DFT results

formula, symmetry, experiment, functional, remark, bulk modulus [GPa]
fcc Ni, -, bulk modulus = 190 GPa (adiabatic), DFT-LDA, -, 265
Cu3Au-type InPt3, -, -, CHGNet 0.3.0 (machine-learned potential), -, 184
bcc Fe, -, bulk modulus = 168.3 GPa (isothermal), GGA-PBEsol, -, 224
ordered AlP0.5As0.5, R3m, -, PET-OMat-S (machine-learned potential), -, 74
B1 BaO, -, bulk modulus = 75.4 GPa, GGA-PBE, -, 69
In4Ga2P3Sb3, P3m1, -, PET-MAD-S 1.6 (machine-learned potential), -, 52
ZnCd2S3, P3m1, -, GGA-PBE, -, 58
In2Ti4SiO, P-3m1, -, MACE-MPA-0 (machine-learned potential), -, 111
Sn5Ge3Si2, Cm, -, GFN1-xTB (tight binding), -, 67
ZnLi3, Fm-3m, -, PET-OMat-S (machine-learned potential), -, 22
In4P2AsSb, R3m, -, MACE-MPA-0+D3(BJ) (machine-learned potential), doubtful: the cell is unstable against strain in DFT, 58
Ge2Si3C3Sn2, R3m, -, PET-OMat-S (machine-learned potential), -, 99
SnPbBa2F8, P4mm, -, PET-MAD-S 1.6+D3(BJ) (machine-learned potential), -, 40
HgPbSTe, P4/mmm, -, PET-OMAD-S (machine-learned potential), -, 50
AlScSe3, P6_3/mmc, -, SevenNet-l3i5 (machine-learned potential), -, 63
WZ InP, -, "InP (cubic, F-43m): bulk modulus = 71 GPa", PET-MAD-S 1.6+D3(BJ) (machine-learned potential), -, 67